DFT results

crystal & symmetry & case & experiment & method & remark & result \\
\hline
monoclinic Co7Ge2(010) surface & P21/m, No. 11 & - & - & r²SCAN & - & fluorine adsorption energy calculated with the r²SCAN functional -0.65 eV \\
LiBiO3 & Pccn & - & optical gap = 1.63 eV (diffuse reflectance) & HSE06 & - & calculated band gap 1.70 eV \\
hexagonal Ti2W2AlC3 & P63/mmc, No. 194 & - & - & r²SCAN & - & G 152 GPa; Young's modulus of elasticity 379 GPa \\
orthorhombic Mg2TiO4(121) surface & Pnma, No. 62 & - & - & r²SCAN & perhaps lowered by a distortion & E_surf 1.26 J/m^2 \\
YAgScGaO5 & P31m & - & - & r²SCAN & - & cell volume per atom 13.2 Å^3/atom \\
orthorhombic TaRhTe2 & Pmna, No. 53 & - & - & rev-vdW-DF2 & - & cell volume per atom 23.7 Å^3/atom \\
Hg3Zn3Se4S2 & Fdd2 & (010) surface & - & r2SCAN+rVV10 & - & ionization potential (IP) 5.82 eV \\
cubic Ag2MoO4 & Fd-3m, No. 227 & - & volume = 14.45 Å³/atom (298 K, diffraction) & r2SCAN+U+rVV10 & - & cell volume per atom 14.1 Å^3/atom \\
trigonal SrCaMg4N4 & P-3m1, No. 164 & - & - & HSE06 & - & calculated minimum direct energy gap 3.07 eV; calculated band gap with SOC 3.07 eV; density 3.42 g/cm3; energy above the convex hull of competing phases 3 meV per atom \\
tetragonal CuB2O4(213) surface & I-4, No. 82 & - & - & r2SCAN+U & may be polar & E_surf 0.96 J/m^2 \\
triclinic SnTaS3 & P-1, No. 2 & - & - & r2SCAN+rVV10 & - & G 16 GPa; Young's modulus of elasticity 42 GPa \\
rhombohedral Ga3AlO6 & R-3, No. 148 & - & - & HSE06 & - & magnetization M 0.00 μB per atom \\